At the HSE06 level, NbTa<sub>2</sub>AsP<sub>2</sub>(0 1 0) surface (space group Amm2) (19.9 Å thick) shows a calculated electronic band gap of 0.00 eV.
According to PBEsol, Sn<sub>2</sub>InAg<sub>12</sub> (space group I4/m) has a V/N of 17.7 Å³ per atom.
At the PBEsol level, Zn<sub>3</sub>Se<sub>2</sub>Te (space group P6<sub>3</sub>mc) shows an E<sub>form</sub> of -0.55 eV per atom.
According to LDA, La<sub>2</sub>Ca<sub>3</sub> (space group R-3m) has a density of states N(E) averaged over approximately E<sub>F</sub> ± 0.4 eV of 1.457 states/eV per atom.
At the r²SCAN level, Zr<sub>4</sub>C<sub>2</sub>TeSe(11-20) surface (space group P-6m2) (3.5 Å thick) shows an E<sub>vac</sub> − E<sub>F</sub> of 3.98 eV.
At the MS1 level, Zn<sub>2</sub>AgHf<sub>2</sub>(1 0 1) surface (space group P4/mbm) (10.2 Å thick) shows a density of states N(E) averaged over approximately E<sub>F</sub> ± 0.2 eV of 0.764 states/eV per atom.
At the PBEsol level, Cd<sub>3</sub>Zn<sub>2</sub>MgS<sub>2</sub>Se<sub>4</sub> (space group Cm) shows a V/N of 24.7 Å³ per atom.
According to optB86b-vdW, a lead-for-gallium substitution in GaCr<sub>6</sub>Ge (space group Pm-3) (1 out of 4) (remark: doubtful: it includes the strain energy of another functional's geometry) has a ΔE<sub>sub</sub> of 3.00 eV.
According to r²SCAN, the (0001) surface of Ag8Cu (space group P-31m) (20.8 Å film) has a density of states N(E) averaged over approximately E<sub>F</sub> ± 0.2 eV of 0.270 states/eV per atom.
According to HSE06, Sn<sub>2</sub>Cu(1 0 0) surface (space group Pnma) (5.3 Å thick) has a calculated electronic band gap of 0.00 eV.
According to r²SCAN+D3(BJ), a sheet of VSnS2Se2 (space group Pm) (2 layers) (remark: doubtful) has an E<sub>vac</sub> − E<sub>F</sub> of 5.99 eV.
At the HSE06 level, RuTa<sub>3</sub> (space group Fm-3m) (remark: doubtful: it includes the strain energy of another functional's geometry) shows an E<sub>form</sub> of -0.28 eV per atom.
At the r²SCAN+rVV10 level, Ti<sub>5</sub>O<sub>2</sub>(0 0 1) surface (space group C2/c) (10.7 Å thick) shows a calculated electronic band gap of 0.00 eV.
According to HSE12, Ni<sub>3</sub>Ta<sub>2</sub>Ge(10-10) surface (space group P6<sub>3</sub>/mmc) (4.2 Å thick) has a calculated electronic band gap of 0.00 eV.
According to HSE06, a silicon-for-aluminum substitution (site 1 of 2) in Al<sub>2</sub>Cu<sub>2</sub>Pd<sub>2</sub>ZrHf (space group P-4m2) (1 out of 8) (remark: doubtful: it includes the strain energy of another functional's geometry) has a ΔE<sub>sub</sub> of 0.38 eV.
According to HSE06, a fluorine-for-oxygen substitution (2-fold site) in Ga<sub>2</sub>CaAs<sub>2</sub>O<sub>7</sub> (space group R32) (1 out of 21) has a ΔE<sub>sub</sub> of 1.39 eV.
According to PBEsol, Zn<sub>4</sub>Pd<sub>5</sub>Sc (space group P4/mmm) (remark: without LO-TO splitting) has a top zone-centre optical mode of 263 cm^-1.
At the HSEsol level, Si substituting for O (site 3 of 4) in YInO3 (space group P63cm) (1 in 18) shows a calculated widest gap in the density of states around E<sub>F</sub> of 1.897 eV and a calculated energy gap between occupied and unoccupied states of 0.000 eV. Measurements on undoped YInO3 (P63cm) find a band gap of 3.8 eV (powder, diffuse reflectance edge).
At the HSE06 level, a neutral Ba vacancy in BaRu2BP (space group I4mm) (25-atom cell) (remark: doubtful: the average over energy may be far from the value at the Fermi level itself, and can even change the other way) shows a density of states N(E) averaged over approximately E<sub>F</sub> ± 0.4 eV of 0.256 states/eV per atom.
According to OFR2, RuV<sub>5</sub> (space group Cmmm) has a density of states N(E) averaged over approximately E<sub>F</sub> ± 0.4 eV of 1.050 states/eV per atom.
According to mBEEF, a nitrogen-for-carbon substitution (site 4 of 4) in NbTaTi<sub>2</sub>C<sub>4</sub> (space group Pmm2) (1 out of 16) has a density of states N(E) averaged over approximately E<sub>F</sub> ± 0.4 eV of 0.285 states/eV per atom.
At the MACE-MPA-0 (machine-learned potential) level, Zn<sub>2</sub>Au<sub>5</sub>CuY<sub>8</sub> (space group I4/mmm) shows a bulk modulus of 74 GPa.
At the LDA level, Sn<sub>5</sub>Ge<sub>3</sub>O<sub>8</sub> (space group Pmm2) shows a calculated direct band gap of 0.334 eV.
At the PBEsol level, the (010) surface of NiAgCu2Al6 (space group Cm) (6.2 Å film) (remark: doubtful) shows a density of states N(E) averaged over approximately E<sub>F</sub> ± 0.2 eV of 0.338 states/eV per atom.